Simulation summary

Ru3Ni3Ge2Si in P-62m by DFT (PBEsol) (remark: without LO-TO splitting) -> maximum zone-center phonon frequency (no LO-TO splitting) 417 cm-1
BaAg3Ge in I4mm, same cell size and shape as BaAg3Pb by hybrid DFT (HSE06) -> lowest optical-branch frequency at the BZ center (negative for an imaginary mode) 15.73 cm-1
Rh3NiGa2 in P-3m1, +0.75% shear strain between [0001] and [11-20] by PET-OMat-S (machine-learned potential) (remark: without LO-TO splitting) -> maximum zone-center phonon frequency (no LO-TO splitting) 233 cm-1
PbHfO3 in R3m, -2.25% (0001) biaxial strain, out-of-plane dimension fixed by hybrid DFT (HSE06) -> calculated lowest direct band-gap energy E_dir 4.073 eV, E_strained − E_unstrained 18.46 meV atom⁻¹, ⟨σ_∥⟩ (tension positive) -9.412 GPa [experimental value: unstrained PbHfO3 (perovskite, Pbam): band gap = 3.4 eV (optical measurement)]
NaLiSe in P4/nmm by DFT (PBEsol) -> atomic volume 19.7 Å3/atom
Li4SrAs2 in R-3m by DFT (PBEsol) -> enthalpy of formation -0.87 eV/atom
TiHfNbC3 in Imm2 by hybrid DFT (HSE06) -> calculated E_gap 0.00 eV
Ba6Se3TeS2 in C2/m, under biaxial strain of -2% in the (001) plane by DFT (PBEsol) -> static dielectric constant κ 14.6
CsScSeTe in R3m by PET-OMat-S (machine-learned potential) -> arithmetic mean of the Voigt and Reuss shear moduli 19.50 GPa, VRH Young's modulus 48.78 GPa, elastic constant C11 56.45 GPa, elastic constant C12 16.98 GPa, elastic constant C13 19.95 GPa, elastic constant C33 68.45 GPa
CaCuPN in P4/nmm by revTPSS -> enthalpy of formation -0.73 eV/atom
Hf3PbO8 in Immm by r2SCAN+rVV10 -> atomic volume 12.8 Å3/atom
SrCa3Ag in Pm-3m by hybrid DFT (HSE06) (remark: doubtful: it includes the strain energy of another functional's geometry) -> enthalpy of formation -0.04 eV/atom
Mg4Zn3CdIn4 in P-43m by optB88-vdW (remark: doubtful: it includes the strain energy of another functional's geometry) -> enthalpy of formation -0.06 eV/atom
HfPt2 in I4/mmm by DFT (r2SCAN) -> enthalpy of formation -1.11 eV/atom
TlTeH in P-1, under biaxial strain of +0.8% in the (100) plane by hybrid DFT (HSE06) -> calculated lowest direct band-gap energy E_dir 0.752 eV
ZrSn2S4Se2 in Cm by DFT-LDA -> compression modulus 37 GPa